PBE+D3(BJ) run on BiScSe2Te (space group R3m), two-dimensional structure, 1 layer (remark: doubtful) finished: ionization energy = 5.66 eV
r²SCAN+rVV10 run on (0001) CrW4 surface (space group R-3m), 4.5 Å film finished: density of states within about 0.2 eV of the Fermi level = 1.266 states/eV per atom
HSE06@PBE run on (10-10) wurtzite zinc selenide surface (space group P63mc), 3.4 Å film finished: computed smallest direct gap = 3.332 eV; vs experimental value: bulk ZnSe (wurtzite, P63mc): band gap 2.8 eV
LAK run on Te (tellurium) (space group Pm-3m) finished: volume = 34.0 Å³/atom; vs experimental value: Te (P3121): volume 34.00 Å³/atom (diffraction)
PET-OMat-S (machine-learned potential) run on Hf2N5TiWZr (space group Imm2) finished: formation energy = -1.42 eV/atom
DFT-PBEsol run on BiMg (space group P-6m2), In substitutional on Bi, under +1% of biaxial strain in the (0001) plane, 1 in 18 finished: density of states within about 0.4 eV of the Fermi level = 0.522 states/eV per atom
PET-OMAD-S (machine-learned potential) run on AgInSn (space group P3m1) finished: shear modulus (Hill average) = 11.45 GPa, Young's modulus (Hill average) = 32.24 GPa, elastic constant C11 = 67.06 GPa, elastic constant C12 = 46.14 GPa, elastic constant C13 = 56.40 GPa, elastic constant C33 = 92.09 GPa
LAK run on Cu2LiS4V (space group P-42m) finished: computed band gap = 1.16 eV
DFT-PBE run on CsNaH2O2 (space group Pm), neutral Na vacancy, 48-atom cell, from the pure elements finished: formation energy = 2.95 eV
DFT (LDA) run on GaP (gallium phosphide) (space group R-3m) finished: computed widest gap near the Fermi level = 0.664 eV, computed gap between filled and empty levels = 0.664 eV; vs experimental value: GaP (zinc blende, F-43m): band gap 2.26 eV (indirect)
DFT-PBEsol run on W3MoSi8 (space group P2/m), neutral W vacancy (site 1 of 2), 24-atom cell finished: mean outward shift of the defect site's first shell of neighbours = -0.057 Å, largest shift of a host atom = 0.081 Å
LAK run on C2Na2Pt (space group P-3m1), neutral Pt-site vacancy, 30-atom cell, from the pure elements (remark: doubtful: it includes the strain energy of another functional's geometry) finished: formation energy = 2.19 eV
revPBE+D3(BJ) run on In2SeS (space group P3m1), sheet, 4 layers (remark: doubtful) finished: electron affinity = 4.29 eV
DFT-r2SCAN run on AlAs2Ga (space group P3m1), neutral Ga-site vacancy (site 1 of 3), 36-atom cell finished: computed gap between filled and empty levels = 0.000 eV
DFT-PBEsol run on (110) CoFe4Pt5 surface (space group P4/mmm), 7.6 Å film finished: density of states within about 0.2 eV of the Fermi level = 1.083 states/eV per atom, spin polarisation near the Fermi level = -51.95 %, largest spin moment on one atom = 3.091 μB
DFT-PBE run on güggenite (Cu2MgO3), (100) face, 8.1 Å film finished: largest spin moment on one atom = 0.000 μB